DFT results

Calculations on B2 YZn with PBEsol yield a mean atomic volume of 21.8 Å3/atom. In the lab, it shows a volume of 22.90 Å³/atom (diffraction).
Calculations on a 2D slab of VCrCl6 (-0.5% in-plane uniaxial strain perpendicular to the shortest lattice vector) with r2SCAN yield a largest atomic spin magnetic moment of 2.948 Bohr magnetons.
Calculations on hexagonal silica (P6_322, hexagonal) with PBE (remark: doubtful) yield a softest optical mode frequency at q = 0 (negative if unstable) of -43.23 cm^-1.
With PBE+D3(BJ), we obtain for rhombohedral In2TeSe (R3m, rhombohedral) a C44 of 11.07 GPa and a polycrystalline Poisson's ratio ν (Hill average) of 0.260.